Within HSE06, Sr2GaNbO6 [I4/m] is found to have a calculated bandgap of 4.96 eV. Experimentally, Sr2GaNbO6 (I4/m) has a band gap of 3.8 eV (powder, diffuse reflectance). The (30-31) surface of AcIr3Zn2 [P6/mmm] was studied in r²SCAN, where its surface energy γ equals 1.71 J/m2. YPtAl [Pnma, No. 62] was studied in r²SCAN, where its ρ equals 8.78 g cm⁻³, its energy above the lowest-energy combination of other phases equals -71 meV/atom, its E_coh per atom equals 5.71 eV/atom and its D(E_F) equals 0.48 per eV per atom. Bi3WO7 [C2, No. 5] was studied in r2SCAN+U, where its maximum magnetic moment on an individual atom equals 0.38 Bohr magnetons, its net magnetization equals 0.00 T and its magnetic energy difference ΔE = E_other − E_FM (lowest-energy other order) equals -5 meV per magnetic atom. The (011) surface of Li4Sn3V5O16 [P1, No. 1] was studied in r²SCAN, where its surface energy γ equals 0.84 J/m2. Within AMSET without the carriers' screening of phonons (r2SCAN's bands fitted to HSE06's, with spin-orbit coupling), Mg2TeSe [R3m] is found to have a relative contribution of polar optical phonons to electron scattering in the pure crystal at 600 K of 96 %, an AMSET n-type PF_best/PF_worst at 600 K and the optimal doping for the best axis of 1.0, a maximum n-type power factor along the best axis at 600 K (AMSET) of 3.4 μW/(cm K²), a σ (AMSET, n_e = 10¹⁹ cm⁻³, T = 600 K) of 76 S/cm and an electron mobility at n = 10¹⁹ cm⁻³ and 600 K (AMSET) of 47 cm²/Vs. Within r2SCAN+U, FeAlTiO5 [Cmc21] is found to have an average volume per atom of 10.8 Å³/atom. Within r²SCAN, the (102) surface of SmNiSb2 [P4/nmm] (no spin) is found to have a surface energy γ of 0.92 J/m2.